DFT results

- Rb₃KNa₄S₄ in No. 107: AM05 computed band gap 2.41 eV
- BiTeF in No. 186: r²SCAN+rVV10 computed band gap 1.44 eV
- Sc2MnAuC in P4/mmm, at 4 GPa: PBEsol+DMFT (remark: not the ground state) maximum dynamically screened moment of a d shell in the paramagnetic state 2.543 μ_B, largest unscreened (instantaneous) d-shell local moment 2.965 μ_B
- MgAl2S4 in P-42m: PBEsol volume per atom 21.4 Å3/atom; vs observed: MgAl2S4 (Pnma): volume = 19.10 Å³/atom (diffraction)
- Al₃GaSb₂Bi₂ in No. 42, -2% uniaxial strain along [010]: PET-OMat-S (machine-learned potential) strain energy per atom 2.822 meV/atom, uniaxial tensile stress (negative in compression) -1.420 GPa
- Ge7Si in R3m: PET-OMat-S (machine-learned potential) lowest Γ-point phonon frequency excluding acoustic modes (imaginary reported as negative) 51.24 cm^-1
- B1 hafnium monocarbide, +2% biaxial strain in the (111) plane: r2SCAN average DOS within approximately ±0.2 eV of the Fermi level 0.126 states/eV per atom, strain energy per atom 16.92 meV/atom, direction-averaged in-plane stress σ_ip (positive for tension) 10.49 GPa
- Hf₃FeRh₂ in No. 123: HSE06 (remark: doubtful: the cell isn't fully relaxed) average DOS within approximately ±0.2 eV of the Fermi level 0.424 states/eV per atom, spin polarization near the Fermi level 21.22 %, maximum site-projected spin moment 2.280 μ_B
- InBP₂ in No. 160, +1.2% uniaxial strain along [1-100]: r2SCAN cell length c 18.79 angstrom, mass per unit volume 4.229 g/cm3, ⟨d_NN⟩ 2.128 angstrom, distance from phosphorus to the closest atom in its first coordination shell 1.938 angstrom, longest P–X distance (X = first-shell neighbor) 2.244 angstrom, mean transverse normal strain -0.280 %
- PbZn3STe3 in R3m: MACE-MPA-0 (machine-learned potential) heat of formation -0.43 eV atom⁻¹
- AlBN₂ in No. 115, at 7.5 GPa: LDA volume per atom 7.7 Å3/atom
- MgRh₂B₂ in No. 139: TM volume per atom 11.5 Å3/atom
- orthorhombic perovskite strontium zirconium oxide in No. 62: PBEsol static k value 37.4; vs observed: static permittivity = 31 (ceramic, at 9 GHz, wet-process (coprecipitated) powder)
- PdIn in No. 194: TM (remark: doubtful) average Fermi velocity 8.705 10⁵ m/s
- RbIF in No. 139: HSE06 volume per atom 31.3 Å3/atom
- BaRuFeO₆ in No. 149: rMS-RPBEl (remark: doubtful) volume per atom 14.5 Å3/atom
- SnGe₂SiO₈ in No. 65: PBEsol m_e* 0.25 m₀
- Si₇C₅ in No. 157: HSE06 computed band gap 2.33 eV
- CdB2O4 in Cccm: PBEsol VRH shear modulus G 56.46 GPa, VRH Young's modulus 147.9 GPa, Poisson's ratio from the Hill-averaged bulk and shear moduli 0.310, longitudinal sound velocity v_l (polycrystalline) 6.388 km s⁻¹, transverse acoustic velocity v_T in polycrystalline form 3.353 km s⁻¹
- Rh₂Cu₃ in No. 166, +0.5% biaxial strain in the (0001) plane: HSE06 computed band gap 0.00 eV
- Pt₃Zn₂Sb in No. 164: HSE06 (remark: doubtful: it relaxed to a cell whose proportions differ from the given one's by over 8%) average DOS within approximately ±0.2 eV of the Fermi level 0.228 states/eV per atom
- Tl₃BiSe₃ in No. 160: PET-OMAD-S (machine-learned potential) (remark: without LO-TO splitting) ω_max(Γ) 161 cm^-1
- BaLuO₂Cl in No. 99: r2SCAN mass per unit volume 5.654 g/cm3, ⟨d_NN⟩ 2.352 angstrom, a 4.183 angstrom, cell length c 6.373 angstrom, mean bond length between the Lu site and its 4 nearest neighbours 2.187 angstrom
- TaPt₂SSe₅ in No. 156, at 3 GPa: r²SCAN+D3(BJ) (remark: without LO-TO splitting) ω_max(Γ) 334 cm^-1